DFT results

1. monoclinic LuScTa₂O₈ in P2: PBEsol (remark: doubtful) hole effective mass m_h* harmonically averaged over directions 2.961 m_e
2. monoclinic In₆PAs₅ in Cm, (100)-plane biaxial strain: -4.5%: r2SCAN lattice parameter a 19.49 Å, b-axis lattice constant 4.105 Å, unit-cell parameter c 8.212 Å, volumetric mass density 5.659 g/cc, mean nearest-neighbour distance 2.582 Å, distance from arsenic to the closest atom in its first coordination shell 2.596 Å
3. NiPdRh4S8 in F-43m: revPBE density of states within about 0.4 eV of the Fermi energy 0.633 states/eV per atom
4. monoclinic LaAu₃InAl in P2/m: PBEsol density of states within about 0.2 eV of the Fermi energy 0.455 states/eV per atom
5. MgGe2ZrO5 in P3m1, -0.75% biaxial strain in the (0001) plane: r2SCAN+rVV10 hole effective mass m_h* harmonically averaged over directions 4.378 m_e, strain energy per atom 1.522 meV/atom, half-trace of the in-plane stress tensor (compression negative) -2.167 GPa
6. SnSi7 in P-43m: AM05 lowest zone-center optical phonon frequency (negative if imaginary) 89.16 1/cm
7. trigonal Sn₃Ge₅Si₄ in P3m1: PET-MAD-S 1.6 (machine-learned potential) lowest zone-center optical phonon frequency (negative if imaginary) 33.64 1/cm
8. cubic KCuO in F4̄3m: PW91 mean atomic volume 16.9 A^3/atom; vs observed: KCuO (I-4m2): volume 19.82 Å³/atom (diffraction)
9. tetragonal Fe₃Pt₂ in I4/mmm: PET-OMat-S (machine-learned potential) mean atomic volume 13.5 A^3/atom
10. hexagonal HfTiN₂ in P6̄m2, (112̄0) biaxial strain, ε_∥ = -3%, ε_⊥ = 0: PBEsol (remark: doubtful) mean Fermi speed 4.554 10⁵ m/s
11. Pb4SSe3 in Pmm2: HSE06@PBE computed energy band gap 0.62 eV
12. orthorhombic ZrHfSiGe in Pmmm, keeping the ZrTiSiGe lattice: PBEsol density of states within about 0.2 eV of the Fermi energy 0.397 states/eV per atom, mean Fermi speed 5.096 10⁵ m/s
13. orthorhombic ZrTiSi₄ in F222, (010)-plane biaxial strain: +1.6%: PBEsol computed energy band gap 0.00 eV
14. HfTi3N4 in Cmmm, +1% biaxial strain in the (100) plane: r2SCAN lattice parameter a 6.061 Å, b-axis lattice constant 8.726 Å, unit-cell parameter c 3.093 Å, volumetric mass density 7.676 g/cc, mean nearest-neighbour distance 2.158 Å, distance from titanium to the closest atom in its first coordination shell 2.142 Å
15. orthorhombic Al₃PAs₂ in Imm2: LDA (remark: doubtful) electron effective mass 0.34 m_e
16. monoclinic LaLuY₂O₆ in Pm, -3% uniaxial deformation along [010]: LAK (remark: doubtful) electron effective mass 1.04 m_e
17. trigonal NaAgCl₂ in P3̄m1, (0001) biaxial strain, ε_∥ = -2.25%, ε_⊥ = 0: PBEsol strain energy per atom 6.510 meV/atom, half-trace of the in-plane stress tensor (compression negative) -2.072 GPa
18. orthorhombic Ni₂AuIn₃ in Cmmm: rSCAN density of states within about 0.2 eV of the Fermi energy 0.493 states/eV per atom
19. ScGe2SbTe5 in P3m1: r2SCAN+rVV10 hole effective mass m_h* harmonically averaged over directions 0.085 m_e
20. CuAu-type CuInSe₂, (001)-plane biaxial strain: -2%: PBEsol+D3 mean atomic volume 23.7 A^3/atom; vs observed: unstrained CuInSe2 (I-42d): volume 24.24 Å³/atom (diffraction)
21. cubic Sc₃GaSi in Pm3̄m: rev-vdW-DF2 arithmetic mean of the Voigt and Reuss shear moduli 38.64 GPa, VRH Young's modulus 95.33 GPa, c11 171.4 GPa, c12 3.76 GPa, c44 21.64 GPa, isotropic Poisson ratio (VRH) 0.234
22. TiNbN2 in P4/mmm: PBE density of states within about 0.2 eV of the Fermi energy 0.476 states/eV per atom, mean Fermi speed 7.688 10⁵ m/s
23. hexagonal AlCu in P6̄m2, +2% uniaxial deformation along [11̄00]: PBE lattice parameter a 2.830 Å, unit-cell parameter c 4.064 Å, volumetric mass density 5.428 g/cc, mean nearest-neighbour distance 2.593 Å, distance from aluminum to the closest atom in its first coordination shell 2.593 Å, maximum distance from Al to its first-shell neighbors 2.830 Å; vs observed: unstrained AlCu (body-centered orthorhombic): density 5.13 g/cm³
24. trigonal Ga₃P₂As in P3m1: PBEsol ΔH_f -0.37 eV atom⁻¹
25. TiNbC2 in P4/mmm: PET-OMAD-S (machine-learned potential) bulk modulus K 256 GPa
26. Ta2Mo2GeSi7 in Imm2: r2SCAN mean atomic volume 14.2 A^3/atom
27. orthorhombic HfGeSi₂O₈ in Imm2, under an applied pressure of 20 GPa: PBEsol lattice parameter a 6.002 Å, b-axis lattice constant 6.212 Å, unit-cell parameter c 5.728 Å, volumetric mass density 6.769 g/cc, mean nearest-neighbour distance 1.780 Å, distance from hafnium to the closest atom in its first coordination shell 1.964 Å
28. monoclinic Au₇Cu in C2/m: PBEsol lattice parameter a 9.973 Å, b-axis lattice constant 5.753 Å, unit-cell parameter c 4.966 Å, volumetric mass density 17.95 g/cc, mean nearest-neighbour distance 2.812 Å, β angle of the conventional unit cell 110.6 °
29. trigonal PdWTe₄ in P3̄m1: r2SCAN (remark: doubtful: it includes the strain energy of another functional's geometry) ΔH_f -0.02 eV atom⁻¹
30. Pb2Ge2SSe7 in Cm, on the lattice of Sn2Ge2SSe7: r2SCAN+rVV10 density of states within about 0.4 eV of the Fermi energy 0.368 states/eV per atom
31. hexagonal Ga₂AlSb₃ in P6₃mc: PBE volumetric mass density 4.893 g/cc, mean nearest-neighbour distance 2.690 Å, lattice parameter a 4.384 Å, unit-cell parameter c 21.68 Å
32. W₂S₃Se, atomically thin sheet, uniaxial ΔL/L_0 = +1% along the in-plane direction orthogonal to a shortest lattice vector: r2SCAN computed energy band gap 1.94 eV